Crystal & Space group & System & Method & Remark & Result & experiment \\
\hline
CoRb$_5$TeO$_2$ & P4/mmm, #123 & Ba$_\text{Rb}$ (10-fold site), 1 in 20 & HSE & doubtful & theoretical widest gap near the Fermi level 1.386 eV; net spin moment of the cell 9 μB & - \\
ZnCd$_3$Mg$_2$Se$_6$ & Cm, #8 & Mg$_\text{i}^{×}$, 36-atom cell & HSE & - & theoretical widest gap near the Fermi level 0.887 eV; theoretical gap between filled and empty levels 0.525 eV & - \\
InSbSe$_3$ & - & 2D sheet & HSE & - & theoretical widest gap near the Fermi level 0.787 eV; theoretical gap between filled and empty levels 0.787 eV & - \\
ordered In$_{0.5}$Ga$_{0.5}$N & Pc, #7 & - & MS0 & - & theoretical widest gap near the Fermi level 0.678 eV; theoretical gap between filled and empty levels 0.678 eV & In0.5Ga0.5N (alloy, wurtzite, P63mc): band gap = 1.75 eV (film, 295 K, optical absorption) \\
RuSr$_3$NaO$_6$ & R-3c, #167 & - & CAM-B3LYP & not the ground state & theoretical widest gap near the Fermi level 5.641 eV; theoretical gap between filled and empty levels 5.641 eV; largest spin moment on one atom 1.907 μB & - \\
Sn$_2$HfGeO$_8$ & P-4m2, #115 & Vac$_\text{O}^{×}$ (next to 1 Ge and 2 Sn), 24-atom cell & GW (G0W0@r²SCAN) & - & theoretical widest gap near the Fermi level 2.831 eV; theoretical gap between filled and empty levels 2.831 eV & - \\
AsOF & Cc, #9 & Si$_\text{As}$, 1 in 12 & HSE & - & theoretical widest gap near the Fermi level 3.244 eV; theoretical gap between filled and empty levels 3.244 eV; net spin moment of the cell 1 μB & - \\
MgCd3Sn2O8 & Imm2 & In substituting for Sn, 1 in 4 & HSE & - & theoretical widest gap near the Fermi level 1.678 eV; theoretical gap between filled and empty levels 0.000 eV; net spin moment of the cell 1 μB; largest spin moment on one atom 0.198 μB & - \\
Bi$_2$HgRb$_2$Cs$_2$ & R-3m, #166 & Te$_\text{Bi}$, 1 in 8 & HSE & - & theoretical widest gap near the Fermi level 0.579 eV; theoretical gap between filled and empty levels 0.000 eV & - \\
AlIn$_2$P$_3$ & P3m1, #156 & Se$_\text{P}$ (site 2 of 6), 4.17% Se & HSE & - & theoretical widest gap near the Fermi level 1.524 eV; theoretical gap between filled and empty levels 0.000 eV & - \\
KNa2BO3 & Pmmn & Ag substituting for Na, 1 in 8 & DFT-LDA & - & theoretical widest gap near the Fermi level 2.147 eV; theoretical gap between filled and empty levels 2.147 eV & - \\
PbThI$_6$ & P-31c, #163 & Br$_\text{I}$, 1 in 24 & HSE & - & theoretical widest gap near the Fermi level 3.070 eV; theoretical gap between filled and empty levels 3.070 eV & - \\
YCrO4F & C2/m & N substituting for O (site 1 of 3), 1 in 16 & HSE & - & theoretical widest gap near the Fermi level 2.187 eV; theoretical gap between filled and empty levels 2.187 eV; net spin moment of the cell 1 μB; largest spin moment on one atom 0.670 μB & - \\
Cd$_2$Mg$_2$CsAs$_3$ & P-4m2, #115 & K$_\text{Cs}$, 1 in 4 & HSE & - & theoretical widest gap near the Fermi level 1.350 eV; theoretical gap between filled and empty levels 1.350 eV & - \\
wolframite-type InVO4 & P2/c & Zr substituting for In, 1 in 4 & r²SCANh & - & theoretical widest gap near the Fermi level 1.581 eV; theoretical gap between filled and empty levels 1.044 eV; net spin moment of the cell 1 μB; largest spin moment on one atom 0.947 μB & - \\
SnCdNa$_2$O$_4$ & P2/m, #10 & N$_\text{O}$ (next to 1 Cd, 3 Na and 2 Sn), 1 in 16 & DD-r²SCANH & - & theoretical widest gap near the Fermi level 3.578 eV; theoretical gap between filled and empty levels 3.578 eV; net spin moment of the cell 1 μB; largest spin moment on one atom 0.734 μB & - \\
Si2CN4 & Pc & Mg substituting for Si, 1 in 8 & SCAN & - & theoretical widest gap near the Fermi level 4.625 eV; theoretical gap between filled and empty levels 0.125 eV & - \\
Mo$_2$TlO$_2$Cl$_7$ & P-1, #2 & - & WC & - & theoretical widest gap near the Fermi level 1.085 eV; theoretical gap between filled and empty levels 0.536 eV & - \\
Zn$_2$Cd$_2$S$_3$Te & R3m, #160 & - & HSE & - & theoretical widest gap near the Fermi level 0.516 eV; theoretical gap between filled and empty levels 0.516 eV & - \\
Cu2As2O7 & C2/c & - & B3PW91 & not the ground state & theoretical widest gap near the Fermi level 3.112 eV; theoretical gap between filled and empty levels 3.112 eV; largest spin moment on one atom 0.759 μB & - \\
MgO & Fm-3m & Lu substituting for Mg, 1 in 27 & mBJ & - & theoretical widest gap near the Fermi level 6.260 eV; theoretical gap between filled and empty levels 0.000 eV & undoped MgO (magnesia, Fm-3m): band gap = 7.8 eV \\
Fe$_3$B$_7$O$_{13}$Cl & R3c, #161 & Vac$_\text{B}^{×}$ (site 3 of 3), 48-atom cell & HSE & doubtful & theoretical widest gap near the Fermi level 1.579 eV & - \\
SrB2MnO6 & R-3 & neutral B vacancy, 40-atom cell & evGW0@r²SCAN & doubtful & theoretical widest gap near the Fermi level 2.087 eV; theoretical gap between filled and empty levels 2.087 eV & - \\
MoSSe & Pnnm & Cl substituting for Se, 1 in 8 & DFT-LDA & - & theoretical widest gap near the Fermi level 0.538 eV; theoretical gap between filled and empty levels 0.000 eV & MoSSe (Janus 1H monolayer, P3m1): optical gap = 1.75 eV (monolayer, 77 K, photoluminescence) \\